{"compound": "corundum-type In2O3(0001) surface", "system": "7.3 Å thick film", "method": "rVV10", "calculated lowest direct band-gap energy E_dir [eV]": 1.479, "observed": "bulk In2O3 (cubic, Ia-3): band gap 2.8 eV"}
{"compound": "Bi4Sb2Te9", "space_group": "C2/m, #12", "method": "PBEsol+D3(BJ)", "remark": "doubtful: the gap is so narrow that the bands may be crossed or inverted", "calculated lowest direct band-gap energy E_dir [eV]": 0.125}
{"compound": "beryllium telluride (BeTe)", "space_group": "F-43m, #216", "method": "LAK", "calculated lowest direct band-gap energy E_dir [eV]": 4.005, "observed": "smallest direct gap 4.1 eV (zinc blende, 300 K, optical reflection)"}
{"compound": "As2Te3", "space_group": "C2/m, #12", "system": "sheet, 2-layer", "method": "optB88-vdW", "calculated lowest direct band-gap energy E_dir [eV]": 0.620, "observed": "bulk As2Te3 (C2/m): band gap 1.0 eV (298 K)"}
{"compound": "ordered Hf0.5Zr0.5O2", "space_group": "P21, #4", "method": "HSE06", "calculated lowest direct band-gap energy E_dir [eV]": 5.909}
{"compound": "Zr3Se2S4", "space_group": "P-1, #2", "system": "sheet, thickness 1 layer", "method": "LDA", "calculated lowest direct band-gap energy E_dir [eV]": 1.360}
{"compound": "Sb2Se3", "space_group": "Pnma, #62", "system": "sheet, thickness 1 layer", "method": "PBE+D3(BJ)", "calculated lowest direct band-gap energy E_dir [eV]": 0.856, "observed": "bulk Sb2Se3 (orthorhombic, Pnma): smallest direct gap 1.17 eV (298 K)"}
{"compound": "galena (PbS)", "space_group": "Fm-3m", "method": "HSE06", "calculated lowest direct band-gap energy E_dir [eV]": 0.925, "observed": "smallest direct gap 0.41 eV (rocksalt, 300 K, direct)"}
{"compound": "ZnGeAs2", "system": "(110) film, approx. thickness 8 Å, Bi instead of the outermost As", "method": "HSE06", "calculated lowest direct band-gap energy E_dir [eV]": 1.167}
{"compound": "cesium sodium scandium iodide (Cs2NaScI6)", "space_group": "Fm-3m, #225", "system": "(110) face, 16.8 Å thick film", "method": "PBEsol", "calculated lowest direct band-gap energy E_dir [eV]": 2.147, "observed": "bulk Cs2NaScI6 (Fm-3m): optical gap 3.1 eV (powder, diffuse reflectance)"}
{"compound": "Na4ZrCO6", "space_group": "C2", "system": "(100) surface, 9.3 Å film", "method": "HSE06@PBE", "calculated lowest direct band-gap energy E_dir [eV]": 4.524}
{"compound": "Li2PbGeS4", "space_group": "I-42m", "system": "(100) surface, 6.5 Å film", "method": "PBEsol", "calculated lowest direct band-gap energy E_dir [eV]": 2.139}
{"compound": "SnSSe", "space_group": "P3m1, #156", "system": "sheet, 2-layer", "method": "r²SCAN", "calculated lowest direct band-gap energy E_dir [eV]": 1.504}
{"compound": "ordered Mg0.5Zn0.5O(11-20) surface", "space_group": "R3m, #160", "system": "6.5 Å thick film", "method": "PBE0@PBE", "calculated lowest direct band-gap energy E_dir [eV]": 4.650, "observed": "Mg0.5Zn0.5O (alloy, P63mc): band gap 4.5 eV (film)"}
{"compound": "Al4P2AsSb(010) surface", "space_group": "Cm, #8", "system": "8.1 Å thick film", "method": "r²SCAN+rVV10", "calculated lowest direct band-gap energy E_dir [eV]": 1.559}
{"compound": "4H-SnS2", "system": "sheet, 2-layer", "method": "HSE06@PBE", "calculated lowest direct band-gap energy E_dir [eV]": 2.463, "observed": "bulk SnS2 (P-3m1): smallest direct gap 2.88 eV (optical measurement)"}
{"compound": "Ta2O5", "space_group": "Pmmn", "system": "(010) surface, 6.6 Å film", "method": "PBE", "calculated lowest direct band-gap energy E_dir [eV]": 3.022, "observed": "bulk Ta2O5 (Amm2): band gap 4.0 eV (powder, diffuse reflectance)"}
{"compound": "GaS", "space_group": "R3m", "system": "sheet, 4 layers", "method": "HSE06@PBE", "calculated lowest direct band-gap energy E_dir [eV]": 2.723, "observed": "bulk GaS (P63/mmc): smallest direct gap 2.8 eV (298 K, approximate one-photon absorption edge)"}
{"compound": "lead tin sulfide (PbSnS2)", "space_group": "R-3m, #166", "method": "SCAN", "calculated lowest direct band-gap energy E_dir [eV]": 0.157}
{"compound": "MoSSe", "space_group": "P3m1, #156", "method": "rev-vdW-DF2", "calculated lowest direct band-gap energy E_dir [eV]": 1.093}
{"compound": "Ge3N4", "system": "(0001) film, ~8 Å thick", "method": "PBE", "calculated lowest direct band-gap energy E_dir [eV]": 0.685}
{"compound": "wurtzite CdTe(10-10) surface", "space_group": "P63mc, #186", "system": "7.9 Å thick film", "method": "MS2", "calculated lowest direct band-gap energy E_dir [eV]": 1.589, "observed": "CdTe (P63mc): band gap 1.47 eV (film, UV-Vis absorption)"}
{"compound": "rock salt NaH(110) surface", "system": "10.2 Å thick film", "method": "r²SCAN", "calculated lowest direct band-gap energy E_dir [eV]": 4.169}
{"compound": "ordered Zr0.5Ti0.5O2(100) surface", "space_group": "C2/m, #12", "system": "10.1 Å thick film", "method": "HSE06", "calculated lowest direct band-gap energy E_dir [eV]": 3.596, "observed": "bulk Zr0.5Ti0.5O2 (alloy, Pbcn): band gap 3.65 eV (diffuse reflectance at room temperature)"}
{"compound": "WSTe", "space_group": "P63mc, #186", "system": "sheet, thickness 1 layer", "method": "r²SCAN+rVV10", "calculated lowest direct band-gap energy E_dir [eV]": 1.796}
{"compound": "AuAlSe2", "space_group": "Pmn21", "system": "sheet, 3 layers", "method": "PBE+D3", "calculated lowest direct band-gap energy E_dir [eV]": 0.483}
{"compound": "WMoS2Se2", "space_group": "Cm, #8", "method": "PBEsol", "calculated lowest direct band-gap energy E_dir [eV]": 1.365, "observed": "WMoS2Se2 (alloy, P63/mmc): optical gap 1.74 eV (nanostructure, UV-Vis absorbance)"}
{"compound": "alpha-cristobalite-like CO2(100) surface", "system": "8.1 Å thick film", "method": "SCAN", "calculated lowest direct band-gap energy E_dir [eV]": 5.379}
{"compound": "hafnium tin sulfide (HfSnS4)", "space_group": "P2/m, #10", "system": "sheet, 2-layer", "method": "HSEsol", "calculated lowest direct band-gap energy E_dir [eV]": 1.772}
{"compound": "B1 CsI(001) surface", "system": "15.3 Å thick film", "method": "HSE06", "calculated lowest direct band-gap energy E_dir [eV]": 4.916, "observed": "CsI (B2 (CsCl type), Pm-3m): band gap 6.4 eV (at zero pressure)"}
{"compound": "aluminum arsenide (AlAs)", "system": "(110) film, approx. thickness 8 Å, P instead of the outermost As", "method": "HSE06", "calculated lowest direct band-gap energy E_dir [eV]": 2.368}
{"compound": "zircon-type LuVO4", "space_group": "I41/amd", "system": "(110) surface, 7.5 Å film", "method": "HSE06", "calculated lowest direct band-gap energy E_dir [eV]": 4.181, "observed": "bulk LuVO4 (I41/amd): band gap 3.8 eV (single crystal)"}